First-principles data

Hf3ZrBi2As2 (P3m1), (11-20) face, film thickness 3.9 Å
functional: WC
density of states within about 0.2 eV of the Fermi level: 0.634 states/eV per atom

CoAgAl2 (Fm-3m), neutral Ag vacancy (VAg), 32-atom supercell
functional: r2SCAN
density of states within about 0.4 eV of the Fermi level: 0.422 states/eV per atom
spin polarisation near the Fermi level: -42.34 %
largest spin moment on one atom: 1.501 μB

In8Te2Se3S3 (Pm), Ga on the In site (GaIn) (site 3 of 8), 1 of 16 replaced
functional: r²SCAN+D3(BJ)
calculated widest gap near the Fermi level: 0.955 eV
calculated gap between filled and empty levels: 0.955 eV

BaMgS2O8 (R-3), neutral Mg vacancy (VMg), 48-atom supercell
functional: r2SCAN
mean outward shift of the defect site's first shell of neighbours: 0.180 Å
largest shift of a host atom: 0.217 Å

GaSn2Bi (I-42d), (110) face, film thickness 6.8 Å
functional: r2SCAN
remark: doubtful
work function: 4.4 eV

Ca3RhGa3Ge2 (P-62m)
functional: PET-OMAD-S (machine-learned potential)
formation energy: -0.6 eV per atom

SrBiO2Cl (P21/m), neutral interstitial Cl (Cl_{i}), 30-atom supercell
functional: DD-RSH-CAM
calculated widest gap near the Fermi level: 3.572 eV
calculated gap between filled and empty levels: 2.333 eV
net spin moment of the cell: 1 μB
largest spin moment on one atom: 0.230 μB
expt.: undoped SrBiO2Cl (Cmcm): band gap = 3.5 eV (powder)

Sc2O2ClBr (Pmm2), 2D sheet, 2-layer stack
functional: rVV10
hole mass (harmonic mean over directions): 1.160 m_e

Hf2TaS4Se2 (P-1), Cl substituting for Se, 1 in 8
functional: rVV10
remark: doubtful: the cell isn't fully relaxed
substitution energy: -1.1 eV

Hf6CoPt (Pm-3)
functional: LDA
density of states within about 0.4 eV of the Fermi level: 1.209 states/eV per atom

TiSn2TaS8 (P2/m), 2D sheet, 1L nanosheet
functional: HSE06+D3(BJ)
calculated band gap: 0.0 eV

Y3Au2Zn3 (Cmcm), (110) face, film thickness 8.1 Å
functional: TASK
calculated band gap: 0.0 eV